First-principles data

HSE06 run on MnMg4Se4Te in No. 82 finished: E_form = -1.26 eV per atom
r²SCAN run on chalcopyrite CdGeP2, (001) biaxial strain, ε = +1.5% finished: calculated bandgap = 1.12 eV; vs observed: unstrained CdGeP2 (I-42d): band gap = 1.72 eV
PET-OMat-S (machine-learned potential) run on Ag6Ni in No. 166 finished: frequency of the lowest Γ-point optical mode (negative values denote imaginary frequencies) = 59.95 1/cm
PET-OMat-S+D3(BJ) (machine-learned potential) run on CdPtVLi in No. 216 finished: volume per atom = 14.5 A^3/atom
r²SCAN run on Cs2PoI6 in No. 225, +4.5% biaxial strain in (110), no Poisson relaxation (remark: without LO-TO splitting) finished: ω_max(Γ) = 135 1/cm
HSE12s run on In4CuO7 in C2/m, at 16 GPa finished: calculated bandgap = 0.00 eV
r²SCAN run on Cd6S5Te in No. 146, uniaxial strain ε = +1% along [1-100] finished: volume per atom = 27.0 A^3/atom
PET-MAD-S 1.6 (machine-learned potential) run on In3Ga3N2As4 in P3m1 finished: K0 = 78 GPa
MACE-MPA-0 (machine-learned potential) run on Y4Sr3O9 in No. 146 finished: E_form = -3.35 eV per atom
HSE06 run on MoLi2F6 in No. 149, (0001) biaxial strain, ε = -1.5% finished: maximum local spin moment = 1.724 Bohr magnetons
PBEsol run on Al6WTi in No. 12, uniaxial strain ε = +1% along [100] finished: DOS within ~0.2 eV of EF = 0.237 states/eV per atom, energy difference ΔE with respect to the unstrained lattice = 1.114 meV atom⁻¹, uniaxial stress (+ tensile, − compressive) = 2.389 GPa
AK13 run on SbAlBr6 in No. 12 (remark: doubtful) finished: electron effective mass m* = 6.92 m_0
r²SCAN run on Nb2TaSiGe5 in C2, -2.4% biaxial strain in the (001) plane finished: lattice constant a = 4.827 Å, lattice constant b = 8.359 Å, c-axis length = 6.790 Å, density ρ = 9.188 g/cm^3, average distance from each atom to its closest neighbor = 2.632 Å, shortest center-to-vertex distance in the Nb coordination polyhedron = 2.639 Å
PET-MAD-S 1.6 (machine-learned potential) run on KCsSb3 in No. 69 (remark: without LO-TO splitting) finished: ω_max(Γ) = 185 1/cm
HSE06 run on Ag3Pt5 in No. 38, (001) biaxial strain, ε = +1% finished: DOS within ~0.2 eV of EF = 0.579 states/eV per atom
SCAN run on Na2HCl in P4/mmm finished: volume per atom = 19.0 A^3/atom
HSE06 run on Co2UGe2 in No. 123 finished: calculated bandgap = 0.00 eV; vs observed: Co2UGe2 (HT modification, P4/nmm): band gap = 0 eV (a metal, no gap)
r²SCAN run on Mg2Hg2ZnTe5 in I-4m2, +1% biaxial strain in the (001) plane finished: volume per atom = 33.6 A^3/atom
rVV10 run on C14H8Se2 in No. 61 finished: reciprocal of the direction-averaged inverse hole effective mass = 1.502 m_0
PBEsol run on InPdF6 in No. 2, uniaxial strain ε = +2.4% along [100] finished: volume per atom = 14.3 A^3/atom
r²SCAN run on NiPt2Ta3 in No. 11 finished: Debye temperature ΘD from the average sound velocity = 255.3 K
PET-OMat-S (machine-learned potential) run on MgTi4Ag2Zn in R-3m finished: frequency of the lowest Γ-point optical mode (negative values denote imaginary frequencies) = 63.45 1/cm
PBEsol+SOC run on MnRb2H4 in No. 139 (remark: not the ground state) finished: magnetization M = 0.61 μB per atom
PET-OMat-S (machine-learned potential) run on PtZr3Hf3Sb2 in No. 189, (0001) biaxial strain, ε = -1% finished: energy difference ΔE with respect to the unstrained lattice = 1.428 meV atom⁻¹, ⟨σ∥⟩ (tension positive) = -1.092 GPa